When rocksalt TaC is calculated with WC, the bulk modulus B0 is 343 GPa. In the lab, TaC (Fm-3m) shows a bulk modulus of 344 GPa (room-temperature experiment of Brown et al. 1966).

When Ba2TiSnO6 [Fm-3m] is calculated with PBE0, the calculated VBM–CBM gap is 5.25 eV.

We ran DFT (PBEsol) on GeSi5C6 [P3m1] and found that its heat of formation is -0.16 eV/atom.

We ran DFT (PBE) on Be3MgO4 [Pm] (remark: doubtful) and found that its reciprocal of the direction-averaged inverse hole effective mass is 2.594 m0.